MACE-MPA-0 (machine-learned potential) gives RbKZnO2 (space group I4mm, no. 107) (remark: without LO-TO splitting) an ω_max(Γ) of 717 1/cm.
r²SCAN gives Fr2LuAgBr6 (space group Fm-3m, no. 225) (uniaxially strained by +1.5% along [110]) a min. optical phonon freq. at Γ (imag. as negative) of 21.89 1/cm, an average high-frequency dielectric constant of 3.422 and a directionally averaged long-wavelength refractive index of 1.850.
PBEsol+DMFT predicts that TiTa2Sb (space group P42/mmc, no. 131) has a max. long-lived d moment (PM state) of 0.232 μ_B, a largest equal-time local magnetic moment of any d shell of 1.650 μ_B and a quasiparticle mass enhancement of 1.096.
r2SCAN+SOC gives Mg3Pd3In (space group R-3m, no. 166) an E_f of -0.61 eV per atom.
LDA predicts that W2Mo2S7Se (space group P3m1, no. 156) (remark: doubtful) has a m_e* of 0.65 m_e.
GW (G0W0 from r2SCAN) gives CdIn4P4Se (space group R3m, no. 160) a computed E_g of 1.20 eV.
GGA-PBEsol predicts that Na2CdSnSe2S2 (space group C2) has a bulk modulus of 24 GPa.
GGA-PBEsol predicts that BaSr2NiO4 (space group C2/c) has an average nearest-neighbor distance for oxygen atoms of 2.003 Å.
r²SCAN gives Co5Pt (space group Cmmm, no. 65) a volume of 11.7 Å^3/atom.
r²SCAN predicts that RbNaPH (space group P3m1, no. 156) has an E_f of -0.43 eV per atom.
GAM gives Ga4SiGeS2 (space group I-4) an E_f of -0.24 eV per atom.
r²SCAN predicts that Ba2ScBiO6 (space group R-3) (+1% biaxial strain in the (0001) plane) has a computed E_g of 2.20 eV.
r²SCAN gives Cd2HgSSe2 (space group P1, no. 1) a volume of 27.9 Å^3/atom.
r²SCAN gives SnSi3 (space group R3m, no. 160) (ε_biax = -0.8% in the (0001) plane) a volume of 23.2 Å^3/atom.
HISS gives niobium arsenide (space group I41md, no. 109) (ε_biax = +1% in the (110) plane) a computed E_g of 0.00 eV. As measured, unstrained NbAs (I41md) has a band gap of 0 eV (metallic, no gap).
r²SCAN gives Mg2Y2LuIn (space group P-3m1) (-0.75% biaxial strain in the (0001) plane) a computed E_g of 0.00 eV.